Task: estimate the PBE+D3 result for AgO4I (I-42m, no. 121).
Answer: V/N 16.7 Å3/atom
In the lab, AgO4I (I41/a) shows a volume of 14.51 Å³/atom (diffraction).

Q: What does GGA-PBE give for HfSc2BaO6 (R32, no. 155)?
A: The V/N is 13.5 Å3/atom.

Q: What does PBE+D3(BJ) give for Ga2AlB3Sb6 (P3m1)?
A: The V/N is 20.5 Å3/atom.

Q: What does GGA-PBEsol give for Bi4Ag4Hf2SrBa (R3m, no. 160)?
A: The V/N is 27.9 Å3/atom.